Calculated properties

PBE+D3(BJ) predicts that In₄Te₂SeS [P3m1] (-4.5% biaxial strain in the (0001) plane) (remark: doubtful) has an energy relative to the unstrained cell of 29.82 meV/atom.

PBE gives Na3AsS4 [P-421c] (+1.2% biaxial strain in the (100) plane) an energy relative to the unstrained cell of 0.617 meV/atom and a mean in-plane stress, positive in tension of 0.526 GPa.

PBE+U gives Tl2V4O9 [C2/m] a lattice constant a of 19.47 Å, a lattice constant b of 3.890 Å, a lattice constant c of 11.90 Å and a β of the conventional cell of 108.5 °.

PBEsol gives Zn₅MgO₆ [C222] (+3% uniaxial strain along [001], other dimensions held) a hole mass (harmonic mean over directions) of 0.490 m_e, an energy relative to the unstrained cell of 5.074 meV/atom and a uniaxial stress, positive in tension of 4.868 GPa.

PBEsol predicts that WSnS2Te2 [Imm2] (+1% biaxial strain in the (100) plane, other dimensions held) has a density of states within about 0.4 eV of the Fermi level of 0.450 states/eV per atom, an energy relative to the unstrained cell of 0.627 meV/atom and a mean in-plane stress, positive in tension of 0.427 GPa.

PBE gives Ti₂Zr₃O₁₀ [I4/mmm] (at 4.5 GPa) (remark: doubtful) a mean electron mass of 2.16 m_e.

PBEsol predicts that vacancy-ordered double perovskite rubidium hexaiodoplatinate (-3% biaxial strain in the (001) plane) (remark: doubtful: the smearing may have much effect on the result; without LO-TO splitting) has a top optical phonon of 185 cm-1.

PBE gives Zn₃Cd₃S₅Se [Cm] (+1% biaxial strain in the (001) plane) a theoretical band gap of 1.35 eV.

PW91 predicts that tetragonal WSi2 [I4/mmm] (-2.4% biaxial strain in the (001) plane) (remark: without LO-TO splitting) has a top optical phonon of 428 cm-1. When WSi2 (I4/mmm) is measured, the highest zone-centre phonon is 450 cm⁻¹ (film, Raman scattering).

r2SCAN predicts that In2CrF5 [Cmcm] has a largest spin moment on one atom of 2.850 μB.

HSE06 predicts that BaNa₄N₂ [I4₁/amd] (at 6 GPa) has a theoretical band gap of 0.23 eV.

LDA predicts that TiSi₂C₃ [I4̄m2] (+1% biaxial strain in the (001) plane) has a volume of 11.1 Å³/atom.